Crystal; Space group; Case; Method; Remark; Result; measured
La2MnNiO6; Fm-3m; -; GGA-PBEsol; -; maximum local spin moment 2.882 μ_B; La2MnNiO6 (double perovskite): ordered moment 3 μB (ceramic, for Mn, neutron diffraction)
monoclinic Li4Co3OF8; Cm; -; GGA-PBEsol; -; maximum local spin moment 2.538 μ_B; -
AgMnVF6; C2; -; r²SCAN; -; maximum local spin moment 4.630 μ_B; -
NiIBr; -; two-dimensional structure, under an in-plane biaxial strain of +2%; GGA-PBEsol; -; "maximum local spin moment 1.265 μ_B; elastic strain energy 5.826 meV atom⁻¹; average in-plane stress (tensile positive) 1.159 N/m"; -
orthorhombic SrCaTiMnO6; Pmmm; biaxial ε_∥ = -0.75%, (001) plane; RPBE; -; maximum local spin moment 2.588 μ_B; -
cubic WMn22B6; F-43m; -; GGA-PBE; -; maximum local spin moment 2.620 μ_B; -
tetragonal CoSbO4; I-4m2; -; GGA-PBE; doubtful; maximum local spin moment 0.941 μ_B; -
monoclinic Mn3SSe2; C2/m; biaxial ε_∥ = +4.5%, (010) plane; HSE; -; maximum local spin moment 4.434 μ_B; -
hexagonal SbVP2Cl2; P-6m2; -; LDA; doubtful; maximum local spin moment 0.000 μ_B; -
hexagonal Mn3Sn; P6_3/mmc; biaxial ε_∥ = +1.6%, (0001) plane; GGA-PBEsol; -; "maximum local spin moment 1.624 μ_B; elastic strain energy 7.132 meV atom⁻¹; avg. in-plane stress (+ = tension) 5.066 GPa"; unstrained Mn3Sn (P63/mmc): ordered moment 3 μB (for Mn, by neutron diffraction)
cubic Tl3CeF6; Fm-3m; -; GGA-PBEsol; -; maximum local spin moment 0.648 μ_B; -
Cr6Mn16Ge6Si; Fm-3m; -; GGA-PBE; -; maximum local spin moment 3.170 μ_B; -